First-principles data

r2SCAN, harmonic predicts that MgZr(BO3)2 [No. 148] has a min ω_opt(Γ) (r2SCAN, < 0 if imaginary) of 174 cm⁻¹, a maximum Γ-point phonon frequency ω_max (r²SCAN, no non-analytic term correction) of 1236 cm⁻¹, a min. cell-doubling phonon freq. (r2SCAN, imaginary as negative) of 103 cm⁻¹, a r²SCAN minimum phonon frequency (negative if imaginary, otherwise set to 0) of 0 cm⁻¹, an upper limit of the r2SCAN phonon spectrum of 1396 cm⁻¹ and a mean phonon wavenumber at the r²SCAN level of 537 cm⁻¹.
r2SCAN+rVV10, harmonic predicts that SnS2 [P63/mmc] has a min ω_opt(Γ) (r2SCAN, < 0 if imaginary) of -116 cm⁻¹, a maximum Γ-point phonon frequency ω_max (r²SCAN, no non-analytic term correction) of 371 cm⁻¹, a min. cell-doubling phonon freq. (r2SCAN, imaginary as negative) of -103 cm⁻¹, a r²SCAN minimum phonon frequency (negative if imaginary, otherwise set to 0) of -116 cm⁻¹ and an upper limit of the r2SCAN phonon spectrum of 371 cm⁻¹. In the lab, SnS2 (P-3m1) shows a highest zone-centre phonon of 339 cm⁻¹ (single crystal, room-temperature far-infrared reflectivity).
r2SCAN+rVV10, harmonic gives BaAgSb [P63/mmc] a min ω_opt(Γ) (r2SCAN, < 0 if imaginary) of 58 cm⁻¹, a maximum Γ-point phonon frequency ω_max (r²SCAN, no non-analytic term correction) of 147 cm⁻¹, a min. cell-doubling phonon freq. (r2SCAN, imaginary as negative) of 35 cm⁻¹, a r²SCAN minimum phonon frequency (negative if imaginary, otherwise set to 0) of 0 cm⁻¹, an upper limit of the r2SCAN phonon spectrum of 161 cm⁻¹ and a mean phonon wavenumber at the r²SCAN level of 91 cm⁻¹.
r2SCAN, harmonic predicts that Cr3S4 [No. 141] has a min ω_opt(Γ) (r2SCAN, < 0 if imaginary) of 85 cm⁻¹, a maximum Γ-point phonon frequency ω_max (r²SCAN, no non-analytic term correction) of 362 cm⁻¹, a min. cell-doubling phonon freq. (r2SCAN, imaginary as negative) of 50 cm⁻¹, a r²SCAN minimum phonon frequency (negative if imaginary, otherwise set to 0) of 0 cm⁻¹, an upper limit of the r2SCAN phonon spectrum of 373 cm⁻¹ and a mean phonon wavenumber at the r²SCAN level of 243 cm⁻¹.
r2SCAN, harmonic predicts that L21 Ni2VAl has a min ω_opt(Γ) (r2SCAN, < 0 if imaginary) of 124 cm⁻¹, a maximum Γ-point phonon frequency ω_max (r²SCAN, no non-analytic term correction) of 340 cm⁻¹, a min. cell-doubling phonon freq. (r2SCAN, imaginary as negative) of 58 cm⁻¹, a r²SCAN minimum phonon frequency (negative if imaginary, otherwise set to 0) of 0 cm⁻¹, an upper limit of the r2SCAN phonon spectrum of 358 cm⁻¹ and a mean phonon wavenumber at the r²SCAN level of 197 cm⁻¹.
r2SCAN+rVV10, harmonic gives CuMgCdInSe4 [No. 82] a min ω_opt(Γ) (r2SCAN, < 0 if imaginary) of 51 cm⁻¹, a maximum Γ-point phonon frequency ω_max (r²SCAN, no non-analytic term correction) of 288 cm⁻¹, a min. cell-doubling phonon freq. (r2SCAN, imaginary as negative) of 35 cm⁻¹, a r²SCAN minimum phonon frequency (negative if imaginary, otherwise set to 0) of 0 cm⁻¹, an upper limit of the r2SCAN phonon spectrum of 302 cm⁻¹ and a mean phonon wavenumber at the r²SCAN level of 148 cm⁻¹.
r2SCAN+rVV10, harmonic predicts that cristobalite-type BAsO4 has a min ω_opt(Γ) (r2SCAN, < 0 if imaginary) of 222 cm⁻¹, a maximum Γ-point phonon frequency ω_max (r²SCAN, no non-analytic term correction) of 976 cm⁻¹, a min. cell-doubling phonon freq. (r2SCAN, imaginary as negative) of 78 cm⁻¹, a r²SCAN minimum phonon frequency (negative if imaginary, otherwise set to 0) of 0 cm⁻¹, an upper limit of the r2SCAN phonon spectrum of 1115 cm⁻¹ and a mean phonon wavenumber at the r²SCAN level of 562 cm⁻¹.